{"formula": "MgZn2SeTe2", "sg": "P3m1", "xc": "HSE03", "computed minimum vertical band gap [eV]": 1.511}
{"formula": "BaPdTe", "sg": "F4̄3m, cubic", "xc": "RPA@r²SCAN", "ΔHf [eV/atom]": -1.16}
{"formula": "Ti₃Te₂Se", "sg": "R32, rhombohedral", "xc": "DFT-HSE06", "ΔHf [eV/atom]": -0.87}
{"formula": "InGa", "sg": "P6̄m2, hexagonal", "xc": "SevenNet-l3i5 (machine-learned potential)", "remark": "doubtful: it relaxed to a cell whose proportions differ from the given one's by over 8%", "V/N [Å^3/atom]": 23.3}
{"formula": "Al₅As₄Sb", "sg": "R3m, rhombohedral", "xc": "r²SCAN+D3(BJ)", "ΔHf [eV/atom]": -0.50}
{"formula": "β-TaNO", "sg": "P21/c", "case": "+2% biaxial strain in the (001) plane", "measured": "unstrained TaNO (P21/c): smallest direct gap 2.67 eV (powder, optical)", "xc": "vdW-DF2", "computed minimum vertical band gap [eV]": 2.131}
{"formula": "Ti₂FeIr₂PdAl₂", "sg": "P4̄m2, tetragonal", "xc": "DFT (LDA)", "remark": "doubtful: it includes the strain energy of another functional's geometry", "ΔHf [eV/atom]": -0.82}
{"formula": "LiSr₂AgO₄", "sg": "P4/mmm, tetragonal", "xc": "PET-OMat-S+D3(BJ) (machine-learned potential)", "softest optical mode frequency at q = 0 (negative if unstable) [cm-1]": 101.7, "orientation-averaged phonon thermal conductivity at room temperature [W/(m·K)]": 5.392, "κ_lat ⊥ c at room temperature [W/(m·K)]": 5.004, "lattice thermal conductivity in the c direction at room temperature [W/(m·K)]": 6.168, "isotopically pure lattice thermal conductivity κ_pure at room temperature, averaged over x, y and z [W/(m·K)]": 5.440}
{"formula": "Ba₂AsTaO₆", "sg": "Fm3̄m, cubic", "xc": "DD-RSH-CAM", "computed minimum vertical band gap [eV]": 3.924}
{"formula": "InGa₂Al₂Sb₅", "sg": "I4̄m2, tetragonal", "xc": "DFT-PBEsol", "remark": "doubtful: the gap is so narrow that the bands may be inverted", "CBM effective mass [m₀]": 0.03}
{"formula": "infinite-layer CaCuO₂", "case": "under uniaxial strain of +0.75% in the [110] direction", "measured": "CaCuO2 (infinite-layer, P4/mmm): highest zone-centre phonon 573 cm⁻¹ (film, 300 K, infrared reflectivity)", "xc": "DFT-PBEsol", "remark": "without LO-TO splitting", "highest Γ-point phonon frequency [cm-1]": 593}
{"formula": "Nb3Pb", "sg": "Cmcm", "measured": "Nb3Pb (A15, Pm-3n): band gap 0 eV (a metal, no gap)", "xc": "HISS", "computed band-gap energy [eV]": 0.00}
{"formula": "YZrBi", "sg": "I4/mmm", "case": "on the lattice of ScZrBi", "xc": "PET-OMAD-S (machine-learned potential)", "remark": "without LO-TO splitting", "highest Γ-point phonon frequency [cm-1]": 210}
{"formula": "Zr2NbTiSi4", "sg": "Pm", "xc": "DFT-r2SCAN", "D_calc [g/cc]": 5.529, "nearest-neighbor distance averaged over all atoms [Å]": 2.543, "lattice parameter a [Å]": 5.179, "unit-cell parameter b [Å]": 3.730, "c-axis lattice parameter [Å]": 6.773, "cell angle beta (conventional cell) [deg]": 91.34}
{"formula": "NbMoW", "sg": "Imma", "xc": "PET-MAD-S 1.6 (machine-learned potential)", "V/N [Å^3/atom]": 17.1}
{"formula": "Al3InS6", "sg": "Cm", "case": "+3% biaxial strain in the (001) plane", "xc": "DFT-HSE06", "computed band-gap energy [eV]": 3.65}